AgAl2LiS4 (P2_1) by r2SCAN+rVV10 → theoretical least direct gap 3.39 eV
Mg5(OH)10·18H2O (P1) by r2SCAN → net moment 0.00 μB/atom
Cl2F2Sn (Cmce) by r2SCAN → energy of formation -1.91 eV/atom
Cu2GeTe2Se (Cc) by r2SCAN+rVV10 → theoretical band gap 0.00 eV
BrCs3Pd (Cmcm) by optB86b-vdW → theoretical band gap 0.35 eV
Tl2IBr (P4/mmm) by r2SCAN+rVV10 → volume 39.3 Å³/atom
Li2ScTl (Fm-3m) by r2SCAN → density 6.14 g/cm³, energy above competing phases 30 meV/atom, cohesive energy 2.57 eV/atom, states at Fermi level 0.22 per eV per atom
LiBe6 (P-6m2) by r2SCAN → density 1.65 g/cm³, cohesive energy 3.41 eV/atom, states at Fermi level 0.169 per eV per atom
Cu2LiTaTe4 (P-42m) by r2SCAN+rVV10 → energy of formation -0.42 eV/atom
B6HfTaV (P6_3/mmc) by r2SCAN → largest atomic moment 0.78 μB, magnetisation 0.00 T, size of the spin polarisation at Fermi level 0.0 %, lead of parallel spins over the best other order -13 meV per magnetic atom
Ge2InLi3 (I4_1/amd) by the RPA on formation and cohesion (on PBEsol's orbitals) → cohesive energy by the RPA 2.59 eV per atom
NaO3Ta (Fddd) by r2SCAN → density 6.37 g/cm³, cohesive energy 6.33 eV/atom; vs lab value: NaO3Ta (Pnma): density = 7.127 g/cm³ (single crystal)
Ca2Ir2Si (C2/c) by r2SCAN → volume 20.2 Å³/atom; vs lab value: volume = 20.21 Å³/atom (diffraction)
Hf2Ti3S2 (C2/c) by r2SCAN → density 8.19 g/cm³, energy above competing phases 100 meV/atom, cohesive energy 5.61 eV/atom, states at Fermi level 0.75 per eV per atom
CdClS2Zn (P-3m1) by rev-vdW-DF2 → energy of formation -0.69 eV/atom
YWCo3B4 (P21/m) by r2SCAN → volume 10.3 Å³/atom
Cs3HgCd2P3 (Pmmn) by r2SCAN+rVV10 → bulk modulus 28 GPa
Br2Sn (Pnma) by HSE06 → theoretical least direct gap 3.21 eV; vs lab value: band gap = 3.4 eV (powder, 300 K, diffuse reflectance)
FeRh2Cd (Fm-3m) by r2SCAN → theoretical band gap 0.00 eV
Cu4GdIn (F-43m) by r2SCAN → bulk modulus 114 GPa
As2CrO7 (P1), element: Li by r2SCAN+U → mean voltage of filling it with Li 5.00 V, capacity on filling it with Li 84 mAh/g
Cl2Hg3O2 (P2_1/c) by r2SCAN+rVV10 → theoretical band gap 0.50 eV
TmOCl (P4/nmm) by PBE → density 6.22 g/cm³
H8RuSr (I4mm), no spin by r2SCAN → volume 9.2 Å³/atom
GaLi3P2 (Cmce), gap: HSE06, wavelength: 589, thickness: 500 by an independent-particle absorption spectrum (r2SCAN+rVV10, shifted to HSE06's gap) → theoretical height of the onset of absorption above the band gap 0.62 eV, refractive index at 589 nm 2.97, birefringence at 589 nm 0.118
CGd2 (Fd-3m) by r2SCAN → volume 23.2 Å³/atom
F5OPbV (I4) by PBE → net moment 0.00 μB/atom
BaNiC2 (I-4m2) by r2SCAN → volume 20.9 Å³/atom
Cr2F6V (P2_1/c) by r2SCAN → spin polarisation of a current along its best direction 0.0 %, largest altermagnetic splitting 0.00 eV, mean altermagnetic splitting 0.000 eV, lead of the best altermagnetic order over the best other -4.9 meV per magnetic atom
Ni4CuB4 (Immm) by PBE → density 7.31 g/cm³, energy above competing phases 36 meV/atom, cohesive energy 5.47 eV/atom, states at Fermi level 0.37 per eV per atom
HfK2O4Sr (P2/c) by DD-r2SCANH with spin-orbit coupling → excess of the least direct gap over the band gap by DD-r2SCANH 0.07 eV
NaNi2Sb2Ta (R3m) by PBEsol → net moment 0.00 μB/atom